Computed values

CaRhIn4 (Pmma) by r²SCAN => bulk modulus K 68 GPa
Mn2FeGe3 (Cmmm) by r²SCAN => bulk modulus K 128 GPa
Y7Rh3 (P6_3mc) by r²SCAN => bulk modulus K 62 GPa
fergusonite yttrium niobate (C2/c) by r²SCAN => bulk modulus K 150 GPa
aluminium oxyfluoride (Pmmn) by r²SCAN => bulk modulus K 67 GPa
Sc3Ni2Si3 (Cmcm) by r²SCAN => bulk modulus K 130 GPa
Hf6CN5 (C2/m) by r²SCAN => bulk modulus K 273 GPa
low-temperature Mn4Al11 by r²SCAN => bulk modulus K 92 GPa
chalcopyrite cadmium silicon arsenide (I-42d) by r2SCAN+rVV10 => bulk modulus K 71 GPa
Th2Co2Tl (Cmmm) by r²SCAN => bulk modulus K 98 GPa
LiSnSe2 (P-1) by r²SCAN => bulk modulus K 17 GPa
Y4HfN5 (I4) by r²SCAN => bulk modulus K 181 GPa
C49 TiSi2 (Cmcm) by r²SCAN => bulk modulus K 135 GPa; vs measured: TiSi2 (Fddd): bulk modulus 148.9 GPa (single crystal, Hill average of Nakamura's measured elastic constants)
BaCu2O2 (I4_1/amd) by r²SCAN => bulk modulus K 76 GPa
orthorhombic magnesium germanium nitride by r2SCAN+rVV10 => bulk modulus K 165 GPa
L12 scandium trialuminide (Pm-3m) by r²SCAN => bulk modulus K 94 GPa; vs measured: bulk modulus 91.5 GPa (L12 ordered cubic, 298 K)
Fe5Ni (Cmmm) by r²SCAN => bulk modulus K 185 GPa
Sc8ZrN6 (R-3) by r²SCAN => bulk modulus K 133 GPa
Ti3V2Ge3 (P6_3/mcm) by GGA-PBEsol => bulk modulus K 159 GPa
Li2AcPd3 (P6/mmm) by r²SCAN => bulk modulus K 81 GPa
InGa2N3 (Cmc2_1) by r²SCAN => bulk modulus K 176 GPa
SrGeSe2 (Pmc2_1) by r2SCAN+rVV10 => bulk modulus K 43 GPa
Ba7Bi3O2 (I4/mmm) by r²SCAN => bulk modulus K 35 GPa
Cu2TeCl (I-42d) by r2SCAN+rVV10 => bulk modulus K 54 GPa